Calculated properties

According to PET-OMAD-S (machine-learned potential), SnSi3 in P3m1 (+1.6% uniaxial strain along [11-20]) (remark: without LO-TO splitting) has a highest Γ-point phonon frequency of 441 cm-1.

At the DFT-PBEsol level, TaCuS3 in Amm2 shows a mean atomic volume of 17.3 A^3/atom. In experiments on TaCuS3 (Pnma), the volume is 19.80 Å³/atom (diffraction).

At the DFT-PBEsol level, Ti2N2O in Cmc21 (remark: without LO-TO splitting) shows a highest Γ-point phonon frequency of 870 cm-1.

At the MACE-MPA-0 (machine-learned potential) level, TaNbO5 in P2/m (+1.5% biaxial strain in the (001) plane) (remark: doubtful: it relaxed to a cell whose proportions differ from the given one's by over 8%) shows an E_strain of 1.739 meV per atom and an average in-plane normal stress (+ tensile, − compressive) of 1.039 GPa.

At the DFT-PBEsol level, a sheet of Sc2SeTe2 (+2.4% uniaxial strain in its plane, at right angles to a shortest lattice vector) shows a hole effective mass (harmonic mean over directions) of 0.173 m_e, an E_strain of 3.335 meV per atom and a 2D uniaxial stress σ (positive in tension) of 1.642 N/m.

According to HSE06@PBE, LuYO3 in P3m1 (at 10 GPa) (remark: doubtful: the k-points may have missed a band edge, or a crossing of bands) has a calculated bandgap of 6.42 eV.

At the HSE06+D3(BJ) level, SiO2 in P6422 (-0.8% biaxial strain in the (0001) plane) shows a calculated bandgap of 7.50 eV. As measured, unstrained SiO2 (phase not stated) has a band gap of 9.0 eV (indirect).

At the PBE+U level, MnCrK2F10 in Pmc21 shows a mean atomic volume of 15.6 A^3/atom.

At the DFT-PBE level, LiHNb2O6 in R3 shows a hole effective mass (harmonic mean over directions) of 1.811 m_e.

At the rev-vdW-DF2 level, TaWSe2Te2 in P3m1 shows a cell length a of 3.490 Å, a cell length c of 13.47 Å, a density ρ of 9.093 g/cm^3, a mean nearest-neighbour (NN) spacing of 2.644 Å, a d_min(Se–first shell) of 2.575 Å and a longest Se bond length in the first coordination shell of 2.593 Å.

According to SevenNet-0 (machine-learned potential), Ta2Si4C3Ge3 in P3m1 (remark: doubtful: it includes the strain energy of another functional's geometry) has an E_form of 0.14 eV/atom.

At the MACE-MPA-0 (machine-learned potential) level, CuTiPtMo9 in P4mm (remark: without LO-TO splitting) shows a highest Γ-point phonon frequency of 201 cm-1.